DFT-PBEsol predicts that CdZnSi$_{2}$O$_{6}$ (R3) has a ΔH$_{f}$ of -2.2 eV/atom.
DFT-PBE predicts that Hg$_{4}$SeTe$_{3}$ (R$\bar{3}$m) has a ΔH$_{f}$ of 0.0 eV/atom.
rVV10 gives MoSSe (P3m1) (remark: doubtful: it includes the strain energy of another functional's geometry) a ΔH$_{f}$ of -0.8 eV/atom.
DFT-PBEsol predicts that VO2 (I4/m) (remark: doubtful: it includes the strain energy of another functional's geometry) has a ΔH$_{f}$ of -2.4 eV/atom. Measurements on VO2 (α) find a formation enthalpy of -713.7 kJ/mol (298 K).
DFT-r2SCAN gives TaVS5 (I4mm) (remark: doubtful: it includes the strain energy of another functional's geometry) a ΔH$_{f}$ of -0.5 eV/atom.
r²SCAN+D3(BJ) gives Sb$_{2}$Te$_{3}$ (Pnma) (remark: doubtful: it includes the strain energy of another functional's geometry) a ΔH$_{f}$ of -0.1 eV/atom. In the lab, Sb2Te3 (rhombohedral, R-3m) shows a formation enthalpy of -56.5 kJ/mol (298 K).
r²SCAN+rVV10 predicts that Ba$_{4}$Zr$_{3}$PbO$_{12}$ (Im$\bar{3}$m) (remark: doubtful: it includes the strain energy of another functional's geometry) has a ΔH$_{f}$ of -3.3 eV/atom.
SevenNet-0 (machine-learned potential) gives Cr$_{5}$PtNi$_{4}$ (P4/mmm) a ΔH$_{f}$ of 0.0 eV/atom.
MACE-MPA-0 (machine-learned potential) gives InAlO$_{3}$ (Cm) a ΔH$_{f}$ of -2.3 eV/atom.
DFT-PBEsol gives rutile GeO2 (P42/mnm) (started as Pnnm) a ΔH$_{f}$ of -1.6 eV/atom. As measured, GeO2 (P42/mnm) has a formation enthalpy of -580.1 kJ/mol (298.15 K).
MACE-MPA-0 (machine-learned potential) gives AlTa$_{3}$Co$_{8}$ (P3m1) a ΔH$_{f}$ of -0.2 eV/atom.
DFT-PBEsol predicts that Ag$_{5}$In (Pmm2) has a ΔH$_{f}$ of 0.0 eV/atom.
PBE+D3(BJ) gives Bi$_{4}$S$_{3}$Te$_{3}$ (R3m) a ΔH$_{f}$ of -0.4 eV/atom.
PET-OMat-S (machine-learned potential) gives TiAs (P6$_{3}$/mmc) a ΔH$_{f}$ of -0.9 eV/atom.
MACE-MPA-0 (machine-learned potential) predicts that Nb$_{6}$PtAl (Pm$\bar{3}$) has a ΔH$_{f}$ of -0.3 eV/atom.
DFT-PBEsol gives NbMo$_{2}$CN$_{2}$ (P$\bar{6}$m2) a ΔH$_{f}$ of -0.8 eV/atom.
DFT-PBE gives Cd$_{2}$SSe (R3m) (R3m-ordered, unlike-pair fraction 25%) a ΔH$_{f}$ of -0.6 eV/atom.
SevenNet-0+D3(BJ) (machine-learned potential) gives Mg4S2SeTe (P3m1) a ΔH$_{f}$ of -1.2 eV/atom.
DFT-r2SCAN predicts that B$_{3}$N$_{2}$Sb (P6$_{3}$/mmc) (remark: doubtful: it includes the strain energy of another functional's geometry) has a ΔH$_{f}$ of 1.5 eV/atom.
PET-MAD-S 1.6 (machine-learned potential) predicts that GeSc$_{2}$SeTe$_{3}$ (R3m) (remark: doubtful: it includes the strain energy of another functional's geometry) has a ΔH$_{f}$ of -0.5 eV/atom.
DFT-PBEsol predicts that RuCo$_{2}$Ni (P4/mmm) (remark: not the ground state) has a ΔH$_{f}$ of 0.1 eV/atom.
DFT-PBEsol predicts that Fe$_{2}$Co (I4/mmm) (remark: not the ground state) has a ΔH$_{f}$ of 0.1 eV/atom.
SevenNet-0 (machine-learned potential) gives PtSi (F$\bar{4}$3m) a ΔH$_{f}$ of -0.3 eV/atom. Measurements on PtSi (Pnma) find a formation enthalpy of -120 kJ/mol (298.15 K).
DFT (LDA) gives BaCaZr$_{2}$O$_{6}$ (Pm) a ΔH$_{f}$ of -3.6 eV/atom.